Calculated properties

compound; symmetry; system; theory; remark; result; observed
Ge(NH2)2; Pbcn; -; r²SCAN+rVV10; -; net spin moment 0.00 μB per atom; -
CaZnAl; No. 62; -; r2SCAN meta-GGA; -; "fraction of incident solar radiation absorbed by a flat surface 39 %; −ε′/ε″ (350 nm) 0.69; R at 350 nm 59 %; visible light transmission (VLT) at 10 nm film thickness 20 %; ΔR between polarizations at 350 nm 12 points"; -
CsRb₂LuF₆; No. 14; -; r2SCAN meta-GGA; -; atomic volume 21.1 A^3/atom; -
BaMgH₂F₂; No. 36; -; r²SCAN+rVV10; -; "density 4.17 g cm⁻³; ΔE vs. competing phases 27 meV/atom; atomisation energy per atom 4.03 eV/atom"; -
Li₄Pt₄BeB; No. 83; -; r2SCAN meta-GGA; -; net spin moment 0.00 μB per atom; -
BiI₂Br; No. 12; -; HSE06 hybrid DFT; -; computed direct band gap 2.51 eV; -
NaBa3SnSb; Pmn21; gap: G0W0, wavelength: 1064, thickness: 500; r²SCAN+rVV10; -; computed Kane parameter E_p for the transition across the lowest direct bandgap 0.99 eV; -
SrCd₂In₂; No. 139; -; DFT (PBEsol); -; "lowest optical phonon frequency at Γ 53 1/cm; highest Γ-point phonon frequency without LO–TO splitting 166 1/cm; in-phase vibration frequency of Sr and its periodic replicas 80 1/cm"; -
B₂S₂O₉; No. 5; -; r2SCAN meta-GGA; -; clamped-ion dielectric permittivity ε(∞) 2.59; -
MgTi2Ir2Sn2; I-42d; -; r2SCAN meta-GGA; -; computed Kane parameter E_p for the transition across the lowest direct bandgap 0.01 eV; -
GaBr₂O₄(ClO₂); No. 1; gap: HSE06, wavelength: 589, thickness: 500; r²SCAN with independent particles and HSE06's gap, where absorption reaches 1 per μm; by direct transitions alone, 0.48 eV above the indirect gap; photon energy at which the absorption coefficient reaches 1 μm⁻¹ 3.94 eV; -
Ba₂CuSi; No. 194; -; anisotropic Eliashberg theory in PBEsol; -; superconducting transition temperature from anisotropic Eliashberg theory 2.4 K; -
Hf3TaSn2B4; P3m1; -; DFT (PBEsol); -; net spin moment 0.00 μB per atom; -
SrI₂; No. 62; -; r²SCAN+rVV10; -; net spin moment 0.00 μB per atom; -
Cs₄CaF₆; No. 167; -; HSE06 hybrid DFT; -; computed band-gap energy 7.49 eV; -
Mg₈H₁₅F; No. 8; -; HSE06 hybrid DFT; -; computed band-gap energy 5.61 eV; -
BaMnSbF; P4/nmm; -; r²SCAN, averaged at 300 K; -; average hole effective mass 0.63 mₑ; -
PdAgBe₄; No. 216; -; isotropic Eliashberg theory in PBEsol; -; isotropic Eliashberg T_c 0.0 K; -
Cs2Cu2HfSe4; C222; -; r²SCAN+rVV10; -; net spin moment 0.00 μB per atom; -
A15 Nb₃Pt; No. 223; -; linear response in PBEsol; -; electron-phonon interaction constant λ 1.53; -
CuAu-ordered CuInS2; P-4m2; -; r²SCAN+rVV10; -; net spin moment 0.00 μB per atom; -
K₂Pb₂O₃; No. 166; -; r2SCAN meta-GGA; -; formation energy from the elements -1.37 eV/atom; -
Ca₃Zn₆Ga₅; No. 71; -; PBEsol, quasi-harmonic to first order; -; "average linear thermal expansion coefficient at 300 K (PBEsol) 21.2 10⁻⁶/K; average Grüneisen parameter at 300 K (PBEsol) 1.79; isochoric thermal pressure coefficient at 300 K calculated with the PBEsol functional 3.95 MPa/K"; -
Sr(SCN)₂; No. 15; -; r2SCAN meta-GGA; -; formation energy from the elements -0.56 eV/atom; -
Li3H2; R-3m; -; rev-vdW-DF2; -; "density 0.74 g cm⁻³; Fermi-level density of states 0.083 per eV per atom"; -
BaAl₂Ge₂; No. 139; -; r²SCAN+rVV10; -; net spin moment 0.00 μB per atom; -
Ba3Sr2Ge3; I4cm; -; r2SCAN meta-GGA; -; atomic volume 36.0 A^3/atom; -
NaNbOF₄; No. 9; -; r²SCAN+rVV10; -; "density 3.36 g cm⁻³; ΔE vs. competing phases -4 meV/atom; atomisation energy per atom 5.31 eV/atom"; -
MgAl₂Si₂; No. 164; -; r2SCAN meta-GGA; -; "density 2.35 g cm⁻³; ΔE vs. competing phases 39 meV/atom; atomisation energy per atom 3.67 eV/atom; Fermi-level density of states 0.13 per eV per atom"; -
KCaIrH6; P3m1; -; r2SCAN meta-GGA; -; atomic volume 13.2 A^3/atom; -
KBH₄; No. 160; -; r2SCAN meta-GGA; -; atomic volume 13.8 A^3/atom; KBH4 (P42/nmc): volume = 12.01 Å³/atom (diffraction)
Li₆NCl₃; No. 148; -; r²SCAN+D4; -; atomic volume 15.4 A^3/atom; -